Computed values

* Au3In (I4/mmm): PBEsol volume 18 Å³ per atom; vs experiment: Au3In (Pmmn): volume = 17.98 Å³/atom (diffraction)
* Al2PBi (I-42d), +3% uniaxial strain along [001], other dimensions held: PET-OMat-S (machine-learned potential) E_strained − E_unstrained 6.213 meV atom⁻¹, uniaxial normal stress (compression negative) 2.504 GPa
* ordered Al0.5In0.5F2 (C2/c): PET-MAD-S 1.6 (machine-learned potential) bulk modulus 45 GPa
* PtTeS (P3m1): HSE06+D3(BJ) volume 19 Å³ per atom
* CoIn4 (Pm-3m): rev-vdW-DF2 ΔEf 0.1 eV/atom
* FrYTe2 (P6_3/mmc): MS1 me* 0.49 mₑ
* V2AlZn5 (C222): PBEsol lowest zone-centre optic mode frequency (negative when imaginary) 78.49 cm⁻¹
* YNiGa (P6_3/mmc): HSE06 lowest zone-centre optic mode frequency (negative when imaginary) 79.52 cm⁻¹
* MoNi3 (Pmmm): SG4 lowest zone-centre optic mode frequency (negative when imaginary) 115.0 cm⁻¹
* Mo3S5Se (Cm): r2SCAN+rVV10 volume 19 Å³ per atom
* TlGeGaF6 (P3), on the lattice of TlSnGaF6: r²SCAN (remark: doubtful) average high-frequency dielectric constant 2.628, orientationally averaged refractive index in the long-wavelength limit 1.621, refractive index difference ne − no -0.058
* manganese aluminum boride MAB phase, +1% biaxial strain in the (001) plane: PBEsol magnetization M 0.1 Bohr magnetons per atom
* SrCuP (P-6m2): rSCAN near-Fermi-level density of states (DOS, window half-width ≈ 0.2 eV) 0.178 states/eV per atom, Fermi-surface average of vF 3.265 10⁵ m/s
* chalcopyrite zinc germanium phosphide (I-42d): HSEsol+SOC (remark: without LO-TO splitting) ω_max(Γ) 410 cm⁻¹; vs experiment: highest zone-centre phonon = 399 cm⁻¹ (optical phonon spectroscopy)
* TiZnBi (I4/mmm): OFR2 near-Fermi-level density of states (DOS, window half-width ≈ 0.2 eV) 0.616 states/eV per atom
* BaSnS3 (C2/m): rev-vdW-DF2 mh* (harmonic average over directions) 0.610 mₑ